Simulation summary

| formula | symmetry | method | result | experimental value |
|---|---|---|---|---|
| zinc dichromate | P21, #4 | r²SCAN | Vzz at the Zn nucleus -4.65 ×10²¹ V/m²; electric field gradient asymmetry η at the zinc nucleus 0.32; absolute value of the nuclear quadrupole coupling constant of zinc 13.7 MHz; highest nuclear quadrupole resonance frequency of zinc 4.03 MHz | - |
| V3GeC | Cmcm, #63 | r²SCAN | Vzz at the Ge nucleus 5.60 ×10²¹ V/m²; electric field gradient asymmetry η at the germanium nucleus 0.82; absolute value of the nuclear quadrupole coupling constant of germanium 26.6 MHz; highest nuclear quadrupole resonance frequency of germanium 4.17 MHz; Vzz at the C nucleus -0.40 ×10²¹ V/m²; electric field gradient asymmetry η at the carbon nucleus 0.48 | - |
| Pd3Ba6O | Cmc21, #36 | r²SCAN | Vzz at the O nucleus -0.28 ×10²¹ V/m²; electric field gradient asymmetry η at the oxygen nucleus 0.57; absolute value of the nuclear quadrupole coupling constant of oxygen 0.174 MHz; highest nuclear quadrupole resonance frequency of oxygen 0.049 MHz | - |
| WAgCa2O6 | P21/c, #14 | r²SCAN | Vzz at the W nucleus 17.1 ×10²¹ V/m²; electric field gradient asymmetry η at the tungsten nucleus 0.37 | - |
| Al2Ta2Ti | P4/mbm, #127 | r²SCAN | Vzz at the Ti nucleus 0.77 ×10²¹ V/m²; electric field gradient asymmetry η at the titanium nucleus 0.00; absolute value of the nuclear quadrupole coupling constant of titanium 4.57 MHz; highest nuclear quadrupole resonance frequency of titanium 0.980 MHz; Vzz at the Ta nucleus -8.13 ×10²¹ V/m²; electric field gradient asymmetry η at the tantalum nucleus 0.30 | - |
| Bi2CdFr4 | R-3m, #166 | r2SCAN+rVV10 | Vzz at the Cd nucleus -26.8 ×10²¹ V/m²; electric field gradient asymmetry η at the cadmium nucleus 0.00; Vzz at the Bi nucleus 39.1 ×10²¹ V/m²; electric field gradient asymmetry η at the bismuth nucleus 0.00; absolute value of the nuclear quadrupole coupling constant of bismuth 399 MHz; highest nuclear quadrupole resonance frequency of bismuth 66.6 MHz | - |
| CoBa2SbO6 | I4/mmm, #139 | r2SCAN+U | Vzz at the Ba nucleus -2.09 ×10²¹ V/m²; electric field gradient asymmetry η at the barium nucleus 0.00; absolute value of the nuclear quadrupole coupling constant of barium 11.9 MHz; highest nuclear quadrupole resonance frequency of barium 5.97 MHz; Vzz at the Co nucleus 9.06 ×10²¹ V/m²; electric field gradient asymmetry η at the cobalt nucleus 0.00 | - |
| BaPoO3 | P21/m | r²SCAN | Vzz at the Ba nucleus 7.53 ×10²¹ V/m²; electric field gradient asymmetry η at the barium nucleus 0.63; absolute value of the nuclear quadrupole coupling constant of barium 43.0 MHz; highest nuclear quadrupole resonance frequency of barium 22.9 MHz; Vzz at the Po nucleus -63.8 ×10²¹ V/m²; electric field gradient asymmetry η at the polonium nucleus 0.50 | - |
| SrPt2Bi2 | P21/m | r2SCAN+rVV10 | Vzz at the Sr nucleus 3.75 ×10²¹ V/m²; electric field gradient asymmetry η at the strontium nucleus 0.87; absolute value of the nuclear quadrupole coupling constant of strontium 27.7 MHz; highest nuclear quadrupole resonance frequency of strontium 4.32 MHz | - |
| CoFeV6 | Pm-3, #200 | r²SCAN | Vzz at the V nucleus 4.05 ×10²¹ V/m²; electric field gradient asymmetry η at the vanadium nucleus 0.22; absolute value of the nuclear quadrupole coupling constant of vanadium 5.09 MHz; highest nuclear quadrupole resonance frequency of vanadium 1.09 MHz; Vzz at the Fe nucleus 0.00 ×10²¹ V/m²; Vzz at the Co nucleus 0.00 ×10²¹ V/m² | - |
| K3V(O2)4 | I-42m | r²SCAN | Vzz at the V nucleus -9.93 ×10²¹ V/m²; electric field gradient asymmetry η at the vanadium nucleus 0.00; absolute value of the nuclear quadrupole coupling constant of vanadium 12.5 MHz; highest nuclear quadrupole resonance frequency of vanadium 2.68 MHz | - |
| Al2CuFe | P4/mmm, #123 | r²SCAN | Vzz at the Fe nucleus 2.93 ×10²¹ V/m²; electric field gradient asymmetry η at the iron nucleus 0.00; Vzz at the Cu nucleus -2.64 ×10²¹ V/m²; electric field gradient asymmetry η at the copper nucleus 0.00; absolute value of the nuclear quadrupole coupling constant of copper 14.0 MHz; highest nuclear quadrupole resonance frequency of copper 7.02 MHz | - |
| In2Mg | Immm, #71 | r²SCAN | Vzz at the Mg nucleus -0.28 ×10²¹ V/m²; electric field gradient asymmetry η at the magnesium nucleus 0.26; absolute value of the nuclear quadrupole coupling constant of magnesium 1.33 MHz; highest nuclear quadrupole resonance frequency of magnesium 0.395 MHz; Vzz at the In nucleus 2.82 ×10²¹ V/m²; electric field gradient asymmetry η at the indium nucleus 0.99 | - |
| BaCaAu2Ga2 | P-3m1 | r²SCAN | Vzz at the Ba nucleus -9.66 ×10²¹ V/m²; electric field gradient asymmetry η at the barium nucleus 0.00; absolute value of the nuclear quadrupole coupling constant of barium 55.1 MHz; highest nuclear quadrupole resonance frequency of barium 27.6 MHz; Vzz at the Ca nucleus 0.81 ×10²¹ V/m²; electric field gradient asymmetry η at the calcium nucleus 0.00 | - |
| SnRbIO6 | P6322, #182 | r²SCAN | Vzz at the I nucleus 2.77 ×10²¹ V/m²; electric field gradient asymmetry η at the iodine nucleus 0.00; absolute value of the nuclear quadrupole coupling constant of iodine 46.1 MHz; highest nuclear quadrupole resonance frequency of iodine 13.8 MHz; Vzz at the O nucleus 13.9 ×10²¹ V/m²; electric field gradient asymmetry η at the oxygen nucleus 0.52 | - |
| Sr2AlSi | Amm2 | r²SCAN | Vzz at the Al nucleus -0.84 ×10²¹ V/m²; electric field gradient asymmetry η at the aluminum nucleus 0.95; absolute value of the nuclear quadrupole coupling constant of aluminum 2.99 MHz; highest nuclear quadrupole resonance frequency of aluminum 0.799 MHz; Vzz at the Si nucleus 0.61 ×10²¹ V/m²; electric field gradient asymmetry η at the silicon nucleus 0.89 | - |
| paraelectric LN | - | r²SCAN | Vzz at the Li nucleus 0.25 ×10²¹ V/m²; electric field gradient asymmetry η at the lithium nucleus 0.00; absolute value of the nuclear quadrupole coupling constant of lithium 0.239 MHz; highest nuclear quadrupole resonance frequency of lithium 0.120 MHz; Vzz at the Nb nucleus -0.54 ×10²¹ V/m²; electric field gradient asymmetry η at the niobium nucleus 0.00 | LiNbO3 (R3c): quadrupole coupling 0.0552 MHz (for Li, for ⁷Li) |
| NbRh2Ge | I4/mmm, #139 | r²SCAN | Vzz at the Rh nucleus 1.58 ×10²¹ V/m²; electric field gradient asymmetry η at the rhodium nucleus 0.00; Vzz at the Nb nucleus 0.14 ×10²¹ V/m²; electric field gradient asymmetry η at the niobium nucleus 0.00; absolute value of the nuclear quadrupole coupling constant of niobium 1.08 MHz; highest nuclear quadrupole resonance frequency of niobium 0.180 MHz | - |
| Ni2SnBi | Pmmn | r²SCAN | Vzz at the Bi nucleus 15.6 ×10²¹ V/m²; electric field gradient asymmetry η at the bismuth nucleus 0.27; absolute value of the nuclear quadrupole coupling constant of bismuth 159 MHz; highest nuclear quadrupole resonance frequency of bismuth 26.4 MHz | - |
| W2KRb3S8 | P-3m1, #164 | r2SCAN+rVV10 | Vzz at the K nucleus -1.36 ×10²¹ V/m²; electric field gradient asymmetry η at the potassium nucleus 0.00; absolute value of the nuclear quadrupole coupling constant of potassium 1.99 MHz; highest nuclear quadrupole resonance frequency of potassium 0.994 MHz; Vzz at the W nucleus -5.08 ×10²¹ V/m²; electric field gradient asymmetry η at the tungsten nucleus 0.00 | - |
| La2GeI2 | R-3m, #166 | r2SCAN+rVV10 | Vzz at the La nucleus -0.059 ×10²¹ V/m²; electric field gradient asymmetry η at the lanthanum nucleus 0.00; absolute value of the nuclear quadrupole coupling constant of lanthanum 0.294 MHz; highest nuclear quadrupole resonance frequency of lanthanum 0.063 MHz; Vzz at the Ge nucleus 0.25 ×10²¹ V/m²; electric field gradient asymmetry η at the germanium nucleus 0.00 | - |
| In5AgSc6 | Cmmm, #65 | r²SCAN | Vzz at the Ag nucleus -1.52 ×10²¹ V/m²; electric field gradient asymmetry η at the silver nucleus 0.18 | - |
| LiHoGe | P-62m | r²SCAN | Vzz at the Li nucleus 0.05 ×10²¹ V/m²; electric field gradient asymmetry η at the lithium nucleus 0.18; absolute value of the nuclear quadrupole coupling constant of lithium 0.046 MHz; highest nuclear quadrupole resonance frequency of lithium 0.023 MHz | - |
| ZnHf4C2Sb | P-6m2, #187 | r²SCAN | Vzz at the Sb nucleus -21.9 ×10²¹ V/m²; electric field gradient asymmetry η at the antimony nucleus 0.00; absolute value of the nuclear quadrupole coupling constant of antimony 288 MHz; highest nuclear quadrupole resonance frequency of antimony 86.4 MHz | - |
| Zr4Te5Se | C2/m | r2SCAN+rVV10 | Vzz at the Se nucleus -1.81 ×10²¹ V/m²; electric field gradient asymmetry η at the selenium nucleus 0.07 | - |
| Al2La4Ca | R-3m, #166 | r²SCAN | Vzz at the Ca nucleus -0.16 ×10²¹ V/m²; electric field gradient asymmetry η at the calcium nucleus 0.00; absolute value of the nuclear quadrupole coupling constant of calcium 0.162 MHz; highest nuclear quadrupole resonance frequency of calcium 0.035 MHz; Vzz at the Al nucleus -0.16 ×10²¹ V/m²; electric field gradient asymmetry η at the aluminum nucleus 0.00 | - |
| InMg2N | Cmcm, #63 | r²SCAN | Vzz at the In nucleus 7.33 ×10²¹ V/m²; electric field gradient asymmetry η at the indium nucleus 0.96; absolute value of the nuclear quadrupole coupling constant of indium 137 MHz; highest nuclear quadrupole resonance frequency of indium 21.0 MHz; Vzz at the N nucleus -1.96 ×10²¹ V/m²; electric field gradient asymmetry η at the nitrogen nucleus 0.26 | - |
| VBa2N3 | Cmce, #64 | r²SCAN | Vzz at the V nucleus 2.75 ×10²¹ V/m²; electric field gradient asymmetry η at the vanadium nucleus 0.56; absolute value of the nuclear quadrupole coupling constant of vanadium 3.46 MHz; highest nuclear quadrupole resonance frequency of vanadium 0.716 MHz | - |
| AgAlTeSe | I212121 | r2SCAN+rVV10 | Vzz at the Ag nucleus 3.78 ×10²¹ V/m²; electric field gradient asymmetry η at the silver nucleus 0.42; Vzz at the Al nucleus -0.166 ×10²¹ V/m²; electric field gradient asymmetry η at the aluminum nucleus 0.87; absolute value of the nuclear quadrupole coupling constant of aluminum 0.587 MHz; highest nuclear quadrupole resonance frequency of aluminum 0.158 MHz | - |
| MnAc2BaS5 | I4/mcm, #140 | r2SCAN+rVV10 | Vzz at the Ba nucleus -3.10 ×10²¹ V/m²; electric field gradient asymmetry η at the barium nucleus 0.00; absolute value of the nuclear quadrupole coupling constant of barium 17.7 MHz; highest nuclear quadrupole resonance frequency of barium 8.85 MHz; Vzz at the Mn nucleus -3.01 ×10²¹ V/m²; electric field gradient asymmetry η at the manganese nucleus 0.00 | - |
| RbCd2InBr6 | C2/c | r2SCAN+rVV10 | Vzz at the Rb nucleus 1.91 ×10²¹ V/m²; electric field gradient asymmetry η at the rubidium nucleus 0.19; absolute value of the nuclear quadrupole coupling constant of rubidium 6.16 MHz; highest nuclear quadrupole resonance frequency of rubidium 3.10 MHz; Vzz at the Cd nucleus -8.14 ×10²¹ V/m²; electric field gradient asymmetry η at the cadmium nucleus 0.65 | - |
| IrGaLi4O6 | C2, #5 | r²SCAN | Vzz at the Ga nucleus -2.04 ×10²¹ V/m²; electric field gradient asymmetry η at the gallium nucleus 0.49; absolute value of the nuclear quadrupole coupling constant of gallium 8.45 MHz; highest nuclear quadrupole resonance frequency of gallium 4.39 MHz | - |